Simulation summary

Crystal	Space group	System	experiment	Theory	Remark	Result
TiHf₂S₄Se₂	-	two-dimensional structure	-	WC	-	IP 5.79 eV
KNaInHg	P4/nmm	-	-	r2SCAN	-	E_form -0.12 eV atom⁻¹
Ti2SiN4	Cc	on the lattice of Ge2SiN4	-	PBE	-	calculated direct gap Eg,dir 1.236 eV
PtCu2	P-3m1	+1.5% biaxial strain in the (0001) plane, other dimensions held	-	revPBE	-	density of electronic states g(E) within roughly 0.2 eV on either side of the Fermi level 0.400 states/eV per atom; Fermi-surface average of vF 7.673 10⁵ m/s; strain-induced change in total energy 7.062 meV per atom; avg. in-plane stress (+ = tension) 5.299 GPa
Ni2NH	P-4m2	at 8 GPa	-	PBEsol	-	Fermi-surface average of vF 1.823 10⁵ m/s
rhombohedral sodium yttrium chloride	R3̄, No. 148	-	Na3YCl6 (P21/c): volume = 25.23 Å³/atom (293 K, diffraction)	PBEsol	-	cell volume per atom 26.4 Å3/atom
HfZrSe4	P21/m	-2% uniaxial strain along [100]	-	r2SCAN	doubtful	directionally averaged hole effective mass (harmonic mean) 0.334 m_e
monoclinic Na₂LiCo₃O₆	C2/m, No. 12	+3% biaxial strain in the (001) plane, other dimensions held	-	PBE	-	calculated direct gap Eg,dir 0.855 eV
tetragonal ordered Mg₀.₅Cd₀.₅O	P4/nmm, No. 129	-	-	rev-vdW-DF2	-	directionally averaged hole effective mass (harmonic mean) 0.785 m_e; Voigt–Reuss–Hill shear modulus 65.35 GPa; aggregate Young's modulus Y (VRH) 169.9 GPa; Poisson's ratio (Hill) 0.300
TiCoGe	P-62m	-0.75% biaxial strain in the (0001) plane	-	PBE	-	relative change in the (0001) interplanar spacing 0.815 %
hexagonal elemental bismuth	P6₃/mmc, No. 194	-	-	r2SCAN	-	density of electronic states g(E) within roughly 0.4 eV on either side of the Fermi level 0.609 states/eV per atom; energy relative to the R3̄m phase 252.3 meV per atom
rhombohedral KO₃Br	R3m, No. 160	+0.8% uniaxial strain along [1-100]	-	PBE	without LO-TO splitting	highest phonon wavenumber at q = 0 (without LO–TO splitting) 759 cm-1
monoclinic W₃GeSi₅	Cm, No. 8	-	-	rev-vdW-DF2	-	density of electronic states g(E) within roughly 0.2 eV on either side of the Fermi level 0.107 states/eV per atom
orthorhombic ordered VSi₀.₇₅Ge₀.₂₅	Pmmm, No. 47	-	-	PET-OMAD-S (machine-learned potential)	-	E_form -0.33 eV atom⁻¹
orthorhombic aluminum orthotantalate	Pbcn, No. 60	-1% biaxial strain in the (010) plane	-	PET-MAD-S 1.6 (machine-learned potential)	-	strain-induced change in total energy 2.904 meV per atom; avg. in-plane stress (+ = tension) -4.649 GPa
hexagonal W₂MoTaS₈	P6̄m2, No. 187	-	-	rev-vdW-DF2	doubtful: it includes the strain energy of another functional's geometry	E_form -1.03 eV atom⁻¹